We ran BEEF-vdW on GaSiO3 [P-31m] (+2.25% shear strain between [0001] and [11-20]) and found that its energy relative to the unstrained cell is 0.819 meV/atom and its shear stress is 0.890 GPa. We ran GGA-PBEsol on TiNbV2N4 [P3m1] and found that its resistivity at 300 K is 32 μΩ cm. When Y5In [P4/mmm] is calculated with PBEsol+SOC, the density of states within about 0.2 eV of the Fermi level is 1.266 states/eV per atom. When Na3VO8 [I-42m] is calculated with r²SCAN, the volume is 11 Å³/atom. We ran r²SCAN on ZnAu2GeS2Se2 [C2] and found that its volume is 24 Å³/atom. We ran WC on VPt [P4/nmm] and found that its density of states within about 0.4 eV of the Fermi level is 0.910 states/eV per atom. When SnGe2S6 [C2/c] (on the lattice of SnGe2Se6) is calculated with HSE, the computed smallest direct gap is 2.677 eV. When ZrSnO4 [Pc] is calculated with r²SCAN, the computed smallest direct gap is 3.853 eV. When CaZn4Se4Te [Imm2] (+3% shear strain between [100] and [010]) is calculated with HSE, the computed band gap is 2.0 eV. We ran r2SCAN+D3(BJ) on CB4Cl6O [R3m] (at 4.5 GPa) and found that its volume is 17 Å³/atom. In the lab, CB4Cl6O (R3m) at ambient pressure shows a volume of 22.69 Å³/atom (292 K, diffraction). When Pb3CdS2Se2 [R3m] is calculated with r²SCAN, the volume is 26 Å³/atom. When ordered PbCdS1.5Te0.5 [Pm] is calculated with SevenNet-0 (machine-learned potential), the volume is 32 Å³/atom. When HfZrTiN3 [P-3m1] is calculated with DFT-LDA, the density of states within about 0.4 eV of the Fermi level is 0.347 states/eV per atom. When SnHfO4 [Pmmm] (on the lattice of SnGeO4) is calculated with HSE, the computed band gap is 5.3 eV. We ran r²SCAN on HfIrCoAl [F-43m] and found that its volume is 15 Å³/atom. We ran r²SCAN on ordered CsAgZn0.5Hg0.5Se2 [C222] and found that its hole mass (harmonic mean over directions) is 0.541 m_e and its highest zone-centre vibration of the computed cell is 167.8 cm⁻¹. When MgRuIrGa [F-43m] is calculated with HSE, the elastic constant C44 is 111.1 GPa, the Poisson's ratio (Hill average) is 0.284, the longitudinal speed of sound in a polycrystal is 5.319 km/s, the transverse speed of sound in a polycrystal is 2.922 km/s and the elastic Debye temperature is 402.6 K. We ran GGA-PBEsol on Cs2Na2TiTe4 [C222] (remark: doubtful) and found that its electron effective mass is 1.79 m_e. We ran HSEsol on Co3Pt [Pm-3m] and found that its magnetic moment is 1.6 μB/atom. When CoNiGeSi3 [R3m] is calculated with GGA-PBEsol, the density of states within about 0.2 eV of the Fermi level is 0.202 states/eV per atom, the shear modulus (Hill average) is 66.07 GPa, the Young's modulus (Hill average) is 174.2 GPa, the elastic constant C11 is 262.5 GPa, the elastic constant C12 is 116.2 GPa and the elastic constant C13 is 105.7 GPa. We ran r²SCAN on Pb3ZnSe2Te2 [R3m] (remark: without LO-TO splitting) and found that its highest zone-center phonon is 152 cm-1. We ran PBEsol on HSE06 bands+SOC on GaAl2N3 [P3m1] (-1% uniaxial strain along [0001]) and found that its electron mobility at 300 K (mean over directions) is 515.3 cm²/(V s), its electron mobility at 300 K (along the stress) is 504.9 cm²/(V s), its electron mobility at 300 K (across the stress, on average) is 520.4 cm²/(V s), its hole mobility at 300 K (mean over directions) is 34.53 cm²/(V s), its hole mobility at 300 K (along the stress) is 3.016 cm²/(V s) and its hole mobility at 300 K (across the stress, on average) is 50.29 cm²/(V s). We ran HSE06+BSE on TlGeGaF6 [P3] (on the lattice of TlSnGaF6) and found that its binding energy of the lowest direct exciton is 1.160 eV, its energy of the lowest bright exciton is 4.596 eV and its refractive index at 589 nm with excitons is 1.843. We ran PET-OMat-S (machine-learned potential) on ordered InP0.25As0.25Sb0.5 [Pmm2] (at 1.5 GPa) and found that its lowest optical phonon at the zone centre (negative if imaginary) is 31.84 cm⁻¹.